Simulation summary

According to PET-OMat-S (machine-learned potential), monoclinic Ge2OPSb in Cm has a cell volume per atom of 23.7 Å3/atom.

According to r²SCAN, cubic Co in Im-3m (remark: doubtful: the cell is unstable against strain in DFT) has a polycrystalline P-wave velocity of 6.142 km s⁻¹, an aggregate shear-wave velocity VS of 3.351 km s⁻¹ and a θD^el of 501.1 K. When Co (P63/mmc) is measured, the Debye temperature is 445 K (calorimetric, low-temperature limit). When Co (hcp, P63/mmc) is measured, the longitudinal speed of sound is 5730 m/s (293 K) and the transverse speed of sound is 3037 m/s (polycrystal).

At the PBE level, monoclinic MgMnS2 in Cm (remark: not the ground state) shows a cell volume per atom of 18.0 Å3/atom.

According to rVV10, monoclinic HfMo3Te8 in Pm has an E_form of -0.25 eV atom⁻¹.

According to PBEsol, Mg4S3Te in P3m1 (remark: doubtful) has a mean high-frequency relative permittivity of 4.639 and a n∞ (orientational average) of 2.154.

According to AM05, cubic FeNi in Pm-3m has an electronic DOS in a window of about ±0.2 eV centered on the Fermi energy of 1.668 states/eV per atom, a mean Fermi speed of 2.303 10⁵ m/s, a spin polarization P close to the Fermi level of -81.96 % and a maximum atom-resolved spin moment of 2.747 μ_B. In the lab, FeNi (alloy, Fm-3m) shows an ordered moment of 2.6 μB (for Fe, neutron diffuse scattering).

According to EAM (force field), trigonal AgAlCu in P3m1 has a cell volume per atom of 15.4 Å3/atom.

At the PET-OMAD-S (machine-learned potential) level, tetragonal Cd2SSe in P-4m2 (ε_biax = -3.6% in the (001) plane) shows a cell volume per atom of 25.8 Å3/atom.

At the PBEsol level, tetragonal CaF6Rb2Zn in P4/mmm shows a bulk modulus B0 of 61 GPa.

At the PET-MAD-S 1.6 (machine-learned potential) level, AuPdZn2 in Fm-3m shows an E_form of -0.41 eV atom⁻¹.

At the PBE level, orthorhombic GaNi2Sb in Pmn2_1 (uniaxially strained by +2.4% along [001], zero transverse strain) shows a calculated electronic band gap of 0.00 eV.

According to WC, CaZn3O4 in Amm2 has a calculated smallest direct gap of 1.146 eV.

According to PET-OMAD-S (machine-learned potential), HfTlAlBi2 in P-4m2 (remark: without LO-TO splitting) has a highest optical phonon frequency at Γ of 270 cm⁻¹.

At the PBEsol level, CaTiCo10 in P6/mmm (-1.5% biaxial strain in the (0001) plane) (remark: doubtful) shows a net magnetic moment μ of 1.14 μB per atom.

According to r²SCAN, CsCl-type AgLi has a cell volume per atom of 15.4 Å3/atom. In the lab, it shows a volume of 15.90 Å³/atom (diffraction).

According to PBEsol, monoclinic AsB3Ga3N5 in Cm (remark: doubtful) has a harmonic mean of the directional hole effective masses of 0.391 m0.

At the GW (G0W0@PBE) level, 3R-MoSe2 (ε_biax = -3% in the (0001) plane) shows a calculated electronic band gap of 1.17 eV. Measurements on MoSe2 (3-layer polytype, R3m) find an optical gap of 1.4 eV (nanostructure, 2 layers, 4 K, photoluminescence).

According to r²SCAN, orthorhombic Mo2NbTa2W in Cmm2 has a lattice constant a of 3.221 Å, a lattice parameter b of 4.622 Å, a c of 13.47 Å, a mass density of 13.75 g cm⁻³, an avg. NN distance rNN of 2.758 Å and a shortest Nb–neighbor distance in the first coordination shell of 2.765 Å.

At the r²SCAN level, C15 Al2Y (under 0.5 GPa) shows a lowest zone-center optical phonon frequency (negative if imaginary) of 166.6 cm⁻¹.

According to HSE06, B1 ClRb (ε_biax = -1.5% in the (001) plane) has a calculated smallest direct gap of 6.344 eV. Experimentally, unstrained ClRb (Fm-3m) has a band gap of 8.3 eV.

According to PBEsol, orthorhombic InN3ScY in Imm2 has a lattice constant a of 3.305 Å, a lattice parameter b of 4.685 Å, a c of 9.806 Å, a mass density of 6.358 g cm⁻³, an avg. NN distance rNN of 2.282 Å and a shortest Y–neighbor distance in the first coordination shell of 2.344 Å.

At the SevenNet-0 (machine-learned potential) level, monoclinic Co2GeSi in P2_1 (ε_biax = +0.5% in the (001) plane) shows a strain energy of 0.423 meV per atom and an avg. in-plane stress (+ = tension) of 1.150 GPa.

According to LDA, hexagonal-diamond Ge has a total-energy difference E − E_P43212 of -120.7 meV per atom.

At the HSE06 level, trigonal C8Si7Ti in P3m1 shows a calculated smallest direct gap of 2.333 eV.

At the PBEsol level, orthorhombic Al4As3Sb in Pmm2 ((100) in-plane biaxial strain of -2.4%, no out-of-plane cell relaxation) shows a calculated electronic band gap of 0.77 eV.

According to HSE06@PBE, a nanosheet of S2Se4Sn3 has a calculated electronic band gap of 1.80 eV.

At the SCAN level, tetragonal Ge2LaRu2 in I4/mmm shows an electronic DOS in a window of about ±0.2 eV centered on the Fermi energy of 0.432 states/eV per atom.

At the GFN1-xTB (tight binding) level, a nanosheet of SSe5W3 (both in-plane lattice constants changed by +1%) shows a strain energy of 2.328 meV per atom and a mean in-plane stress (σxx + σyy)/2 (negative in compression) of 1.194 N/m.

According to PBE, laffittite (AgAsHgS3) ((001) in-plane biaxial strain of +1%, no out-of-plane cell relaxation) has an effective mass of electrons of 0.51 m0.

According to PET-MAD-S 1.6 (machine-learned potential), AuSn3 in Pm-3m has an E_form of 0.19 eV atom⁻¹.

At the HSE06@PBE level, cubic CdMg3Te4 in P-43m (shear strain of +1.12% between the [001] and [110] directions) shows a calculated electronic band gap of 2.47 eV. Measurements on CdMg3Te4 (alloy, F-43m) find a band gap of 2.8 eV (film).

According to PBE, monoclinic GaN2Sc in C2/m (remark: doubtful) has a harmonic mean of the directional hole effective masses of 0.383 m0.